Calculated properties

ordered Ga0.5Al0.5P0.5Sb0.5 (#115), neutral phosphorus-on-gallium antisite, 32 atoms/cell by DFT-r2SCAN → average displacement of first-nearest-neighbor atoms away from the defect site 0.036 angstrom, maximum change in position of a host atom 0.107 angstrom
La2PdCuGe2 (P-6m2) by MVS → density of electronic states g(E) within roughly 0.4 eV on either side of the Fermi level 0.453 states/eV per atom
RuIrCu2Al8 (P422) by rSCAN → density of electronic states g(E) within roughly 0.4 eV on either side of the Fermi level 0.406 states/eV per atom
La2Zn4Ga3Sn (#115), neutral zinc self-interstitial, 30-atom simulation cell, with respect to the elemental phases by r2SCAN+SOC (remark: doubtful: it includes the strain energy of another functional's geometry) → energy of formation 2.18 eV
ordered In0.5Al0.5Se (#160), neutral oxygen at an interstitial site, 28-atom simulation cell, with respect to the elemental phases by DFT-PBEsol → energy of formation -2.43 eV
LaFe5Al7 (#5), lead at the aluminum position (next to 7 Al, 6 Fe and 1 La), 1 of 14 replaced by SevenNet-0 (machine-learned potential) → energy of substitution 1.45 eV
D022 NbAl3, beryllium at the aluminum position (site 1 of 2), 3.7% Be doping by HISS → density of electronic states g(E) within roughly 0.4 eV on either side of the Fermi level 0.163 states/eV per atom
Sr2Si2S5O (#139) by WC → density of electronic states g(E) within roughly 0.4 eV on either side of the Fermi level 0.367 states/eV per atom
BaMg11Zn (#2) by vdW-DF3-opt1 → density of electronic states g(E) within roughly 0.4 eV on either side of the Fermi level 0.469 states/eV per atom
Mn2Al (Fmmm) by DFT (LDA) → density of electronic states g(E) within roughly 0.4 eV on either side of the Fermi level 0.834 states/eV per atom
In2Al2N3P (#6), neutral indium-on-aluminum antisite (site 2 of 4), 32-atom simulation cell, with respect to the elemental phases by DFT-r2SCAN → energy of formation 2.79 eV
Nb2BGe (#194) by SCAN (remark: doubtful) → density of electronic states g(E) within roughly 0.4 eV on either side of the Fermi level 0.453 states/eV per atom
HfSn4S9Se, neutral S vacancy (site 2 of 9) in a sheet, 30-atom cell by DFT-r2SCAN → electron affinity χ 5.18 eV
Ag3AuSn (Cm) by DFT-r2SCAN → density of electronic states g(E) within roughly 0.4 eV on either side of the Fermi level 0.261 states/eV per atom, G_VRH 13.22 GPa, Hill-averaged Young's modulus 37.64 GPa, ν_H 0.424, longitudinal wave speed c_L in a polycrystal 2.960 km/s, transverse wave speed c_T in a polycrystalline solid 1.075 km/s
Ba3CaNi (#166), copper at the nickel position, 1 of 7 replaced by DFT-HSE06 → energy of substitution -0.04 eV
In5Al2Sb7 (#1) by DFT-HSE06 → computed largest E_g near the Fermi energy 0.707 eV, computed energy separation between the highest filled and lowest empty states 0.707 eV
ordered Sn0.5Ge0.125Si0.375 (#160), neutral silicon vacancy (next to 4 Si), 32 atoms/cell by DFT-HSE06 (remark: doubtful: the average over energy may be far from the value at the Fermi level itself, and can even change the other way) → density of electronic states g(E) within roughly 0.4 eV on either side of the Fermi level 0.174 states/eV per atom
Mn4ZnGaC2 (P-6m2) by PBEsol+DMFT → maximum long-time d-shell magnetic moment in the paramagnetic phase 1.757 Bohr magnetons, maximum instantaneous local moment of a d shell 2.514 Bohr magnetons
HoAsO4(110) slab (#141), 7.5 Å thin film by DFT-HSE06 → VBM depth below vacuum 8.80 eV
ErAu4 (#87) by DFT-HSE06 → magnetic moment per atom 0.51 Bohr magnetons per atom
BaS3(100) slab (#41), 10.3 Å thin film by HISS+SOC → computed energy band gap 2.63 eV [observed: BaS3 (P-421m): band gap 2.51 eV (nanostructure, diffuse reflectance)]
Ru2NiCu5 (P3m1), (11-20) surface, 5.1 Å film by DFT-r2SCAN → computed energy band gap 0.00 eV
Sc3Zr2N4 (R-3m) by r2SCAN+SOC → density of electronic states g(E) within roughly 0.2 eV on either side of the Fermi level 0.315 states/eV per atom
MnAl5(10-10) slab (#182), 12.4 Å thin film by DFT-PBEsol (remark: doubtful) → electron work function 4.15 eV